{"compound": "trigonal ordered Hg0.5Zn0.5S", "space_group": "P3m1, No. 156", "method": "TASK", "calculated direct band gap [eV]": 1.680}
{"compound": "Sn5SeTe4", "space_group": "R-3m", "system": "+1% biaxial strain in the (0001) plane, other dimensions held", "method": "MACE-MPA-0 (machine-learned potential)", "total energy per atom referenced to zero strain [meV atom⁻¹]": 1.693, "mean in-plane normal stress in the tension-positive convention [GPa]": 0.844}
{"compound": "hexagonal TaVN2", "space_group": "P-6m2, No. 187", "method": "r2SCAN", "ΔHf [eV atom⁻¹]": -1.31}
{"compound": "zinc-blende GaP", "space_group": "F-43m", "system": "-1% biaxial strain in the (001) plane", "expt.": "unstrained GaP (zinc blende, F-43m): highest zone-centre phonon = 367 cm⁻¹ (Raman spectroscopy)", "method": "PET-OMat-S (machine-learned potential)", "remark": "without LO-TO splitting", "highest Γ-point phonon frequency [cm^-1]": 351}
{"compound": "CoAu4", "space_group": "P-1", "method": "PET-OMat-S (machine-learned potential)", "arithmetic mean of the Voigt and Reuss shear moduli [GPa]": 18.87, "modulus of elasticity (Hill average) [GPa]": 54.09, "largest normal-mode wavenumber at the simulation cell's Brillouin-zone center [cm^-1]": 158.9, "ν_VRH": 0.433, "polycrystalline longitudinal sound velocity [km/s]": 3.099, "polycrystalline transverse sound velocity [km/s]": 1.061}
{"compound": "trigonal InAl2P2Sb", "space_group": "P3m1, No. 156", "method": "PBE", "hole eff. mass (directional harmonic avg.) [m₀]": 0.211, "arithmetic mean of the Voigt and Reuss shear moduli [GPa]": 33.56, "modulus of elasticity (Hill average) [GPa]": 85.03, "c11 [GPa]": 111.0, "c12 [GPa]": 37.61}
{"compound": "tetragonal Ba3TaTi2O9", "space_group": "P4/mmm, No. 123", "method": "PBE", "ΔHf [eV atom⁻¹]": -3.05}
{"compound": "trigonal ordered Cd0.75Zn0.25Se", "space_group": "P3m1, No. 156", "system": "+1.5% uniaxial strain along [11-20]", "method": "PBEsol", "a [angstrom]": 4.200, "c-axis lattice parameter [angstrom]": 13.82, "density [g/cc]": 5.590, "average nearest-neighbor distance ⟨dNN⟩ [angstrom]": 2.558, "shortest Cd–X distance (X in the first shell) [angstrom]": 2.609, "longest center-to-vertex distance in the Cd coordination polyhedron [angstrom]": 2.632}